ordered Mg₀.₂₅Cd₀.₇₅F₂ (Immm, no. 71) | hybrid DFT (HSE06) | calculated direct gap Eg,dir 5.758 eV
ordered Ga₀.₅Al₀.₅BN₂ (R3m, no. 160), (0001)-plane biaxial strain: +2% | r2SCAN50 | calculated direct gap Eg,dir 8.108 eV
BeAg2PbSe4 (I-4) | HISS+SOC | calculated direct gap Eg,dir 1.097 eV | directionally averaged hole effective mass (harmonic mean) 0.293 mₑ
BeZnSe₂ (P-4m2, no. 115), uniaxial [001] strain of +2% | DFT (r2SCAN) | calculated direct gap Eg,dir 2.935 eV
B8 BaO | WC | calculated direct gap Eg,dir 2.446 eV; vs experiment: BaO (NaCl type, Fm-3m): smallest direct gap = 3.98 eV (single crystal, 2 K, direct gap at X point)
HfZrSnS₆ (Cm, no. 8), +2% (001) biaxial strain, out-of-plane dimension fixed | rVV10 | calculated direct gap Eg,dir 0.840 eV
MgPbSSe (R3m, no. 160) | hybrid DFT (HSE06) | calculated direct gap Eg,dir 1.742 eV
ordered Mg₀.₅Cd₀.₅GeP₂ (I-4, no. 82) | HSE12s | calculated direct gap Eg,dir 2.134 eV
CaPdBi₂O₆ (R3, no. 146) | HISS | calculated direct gap Eg,dir 3.145 eV
Rb₃TaO₈ (I-42m, no. 121) | PBE0@PBE | calculated direct gap Eg,dir 6.544 eV
ordered LuAgSe₁.₅S₀.₅ (Cm, no. 8), at 2 gigapascals | hybrid DFT (HSE06) | calculated direct gap Eg,dir 2.605 eV
alpha-Li₃Sb | DFT (r2SCAN) (remark: doubtful: the cell isn't fully relaxed) | calculated direct gap Eg,dir 2.272 eV; vs experiment: Li3Sb (Fm-3m): smallest direct gap = 3.1 eV (film, optical)
half-Heusler TiIrAs | hybrid DFT (HSE06) | calculated direct gap Eg,dir 1.708 eV | directionally averaged hole effective mass (harmonic mean) 0.422 mₑ
MgH₄O₂Br₂ (C2/m, no. 12) | evGW@r2SCAN | calculated direct gap Eg,dir 8.517 eV
Sn₄S₇O (P1, no. 1) | MS1 | calculated direct gap Eg,dir 2.008 eV
PbMg₄SeTe₄ (I4/mmm, no. 139), at 4 gigapascals | hybrid DFT (HSE06) | calculated direct gap Eg,dir 1.377 eV